Calculations on Pd₄C (space group Pm3̄m) with PET-OMat-S (machine-learned potential) (remark: without LO-TO splitting) yield a highest zone-center phonon of 265 cm-1.

Calculations on TlAlH4 (space group C2/c) with SevenNet-l3i5 (machine-learned potential) (remark: without LO-TO splitting) yield a highest zone-center phonon of 1652 cm-1.

With PBEsol, we obtain for Al₄PAsSb₂ (space group P3m1) (remark: without LO-TO splitting) a highest zone-center phonon of 420 cm-1.

With PBEsol, we obtain for SrZn₂ (space group Fd3̄m) (remark: without LO-TO splitting) a highest zone-center phonon of 134 cm-1.

Calculations on BiTiO₃ (space group Pm3̄m) with PET-OMat-S (machine-learned potential) (remark: without LO-TO splitting) yield a highest zone-center phonon of 485 cm-1.

With SevenNet-0 (machine-learned potential), we obtain for Ba₄PbO₅ (space group I4/mmm) (remark: without LO-TO splitting) a highest zone-center phonon of 367 cm-1.

With r2SCAN+rVV10, we obtain for SnPt₂S₆ (space group P3̄m1) (remark: without LO-TO splitting) a highest zone-center phonon of 368 cm-1.

Calculations on Cu₂AsBr (space group P3m1) with PET-OMat-S (machine-learned potential) (remark: without LO-TO splitting) yield a highest zone-center phonon of 263 cm-1.

With LDA, we obtain for Pb₂SeTe (space group P4mm) (remark: without LO-TO splitting) a highest zone-center phonon of 100 cm-1.

With MACE-MPA-0 (machine-learned potential), we obtain for Ti₂SiGe (space group Pmmm) (remark: without LO-TO splitting) a highest zone-center phonon of 344 cm-1.

Calculations on Si₃GeSn₂ (space group I4̄m2) (P = 2 GPa) with PBEsol (remark: without LO-TO splitting) yield a highest zone-center phonon of 377 cm-1.

Calculations on gallium arsenide (+1.5% (110) biaxial strain, out-of-plane dimension fixed) with MACE-MPA-0 (machine-learned potential) (remark: without LO-TO splitting) yield a highest zone-center phonon of 238 cm-1. When unstrained GaAs (F-43m) is measured, the highest zone-centre phonon is 268.2 cm⁻¹ (far-infrared ellipsometry).

With PET-MAD-S 1.6 (machine-learned potential), we obtain for a sheet of HfSTe (+1% in-plane biaxial strain) (remark: without LO-TO splitting) a highest zone-center phonon of 274 cm-1.

Calculations on PtIn2 (space group Fm-3m) (on the lattice of PtSn2) with MACE-MPA-0 (machine-learned potential) (remark: without LO-TO splitting) yield a highest zone-center phonon of 119 cm-1.

With PBEsol, we obtain for Ga₂AlPAs₂ (space group P3m1) ((112̄0) biaxial strain, ε = -1.5%) (remark: without LO-TO splitting) a highest zone-center phonon of 425 cm-1.

Calculations on RuCo2NiSi8 (space group R3m) with MACE-MPA-0 (machine-learned potential) (remark: without LO-TO splitting) yield a highest zone-center phonon of 350 cm-1.